Computed values

SevenNet-l3i5 (machine-learned potential) gives trigonal HgMgS<sub>4</sub>Zn<sub>2</sub> [P3m1] (P3m1 configuration, 30% heteroatomic pairs) a formation energy of -0.77 eV per atom. non-SCC DFTB (tight binding) predicts that low quartz (silica) has a volume of 12.3 Å³ per atom. Experiment gives SiO2 (P3221) a volume of 12.58 Å³/atom (diffraction). GGA-PBEsol predicts that orthorhombic Mn<sub>2</sub>Ni<sub>5</sub>Pt [Pmmm] has a magnetic moment of 1.16 μB per atom. PET-OMat-S (machine-learned potential) predicts that monoclinic Al<sub>3</sub>In<sub>5</sub>N<sub>8</sub> [C2/m] (C2/m configuration, 58% heteroatomic pairs) has a formation energy of -0.17 eV per atom. GGA-PBEsol predicts that tetragonal AuZn<sub>2</sub> [I4/mmm] (under uniaxial strain of +0.75% in the [110] direction) has a mean transverse strain of -0.214 %. PET-MAD-S 1.6 (machine-learned potential) gives trigonal AlInN<sub>2</sub> [P3m1] a shear modulus (Hill average) of 83.58 GPa, a Young's modulus (Hill average) of 215.6 GPa, an elastic constant C11 of 284.6 GPa, an elastic constant C12 of 116.2 GPa, an elastic constant C13 of 96.58 GPa and an elastic constant C33 of 354.7 GPa. PBE+D3 gives monoclinic Al<sub>2</sub>GaInO<sub>6</sub> [Cm] an electron effective mass of 0.28 electron masses. GGA-PBEsol gives orthorhombic Ag<sub>2</sub>I<sub>3</sub>Rb [Cmcm] a formation energy of -0.79 eV per atom.